Simulation summary

[rVV10] hexagonal S2 Te2 W1 Zr1 (P-6m2): volume = 23 Å³ per atom
[PET-MAD-S 1.6+D3(BJ) (machine-learned potential)] monoclinic Al1 As1 Ga4 P1 Sb3 (Cm): volume = 25 Å³ per atom
[PBE+D3(BJ)] trigonal ordered NbS1.5Se0.5 (P3m1): volume = 19 Å³ per atom
[r²SCAN+rVV10] MoO3-II (P21/m), ε_[010] = +1.6%, uniaxial: volume = 12 Å³ per atom [observed: unstrained MoO3 (Pnma): volume = 12.68 Å³/atom (293 K, diffraction)]
[SevenNet-l3i5 (machine-learned potential)] cubic Eu3 Ga1 (Fm-3m): volume = 31 Å³ per atom
[SevenNet-l3i5 (machine-learned potential)] trigonal Ag3 Co1 Cu2 Sn6 (P-3m1): volume = 21 Å³ per atom
[PET-OMAD-S (machine-learned potential)] monoclinic B5 In1 P6 (Cm): volume = 13 Å³ per atom
[PBEsol] rhombohedral Al1 Ga2 S6 Sc1 (R3): volume = 18 Å³ per atom
[PET-OMat-S (machine-learned potential)] tetragonal As2 Ni2 Sr1 (P4/nmm): volume = 17 Å³ per atom
[PBE] tetragonal Ba1 Hf2 O6 Sr1 (P4/mmm): volume = 14 Å³ per atom
[PBE+D3(BJ)] Al2Te3 (P-3m1), -1.2% uniaxial strain along [11-20]: volume = 26 Å³ per atom
[PBE] orthorhombic ordered W0.5Mo0.5N (Pnnm) (remark: doubtful: the cells may differ in a second way, such as a distortion that only some of them made, so their differences needn't come from the stated change): volume = 10 Å³ per atom
[PET-OMat-S (machine-learned potential)] tetragonal Cd1 La2 O6 Si1 (P4/mmm): volume = 13 Å³ per atom
[PBE] fluorite-type GeO2: volume = 9 Å³ per atom [observed: GeO2 (P42/mnm): volume = 9.26 Å³/atom (diffraction)]
[PBEsol] orthorhombic As1 Au1 S1 Se1 (Amm2), under an applied pressure of 1 GPa: volume = 20 Å³ per atom
[MACE-MPA-0+D3(BJ) (machine-learned potential)] GeSi2O6 (C222): volume = 15 Å³ per atom
[PBEsol] trigonal Cr1 Hf1 N3 Ti1 (P3m1) (remark: not the ground state): volume = 10 Å³ per atom
[PBE] orthorhombic As1 Ga1 In2 Sb2 (Imm2), ε_[010] = +1.5%, uniaxial: volume = 32 Å³ per atom
[PBEsol] monoclinic In3 O6 Sc1 (Cm): volume = 13 Å³ per atom
[Tersoff (force field)] 4H-Ge (P63/mmc), +1.2% biaxial strain in the (0001) plane: volume = 23 Å³ per atom [observed: unstrained Ge (Fd-3m): volume = 22.64 Å³/atom (298 K, diffraction)]
[PET-OMat-S (machine-learned potential)] tetragonal Cd1 Hg1 S4 Zn2 (P-42m): volume = 23 Å³ per atom
[PET-OMAD-S (machine-learned potential)] tetragonal Li3 P1 S4 (I-42m), under an applied pressure of 5 GPa: volume = 17 Å³ per atom
[PBEsol] monoclinic O5 Sn1 W1 (Pm), under an applied pressure of 5 GPa: volume = 13 Å³ per atom
[PBE+U] tetragonal Al6 Cu1 Gd2 Hg1 (P4mm): volume = 20 Å³ per atom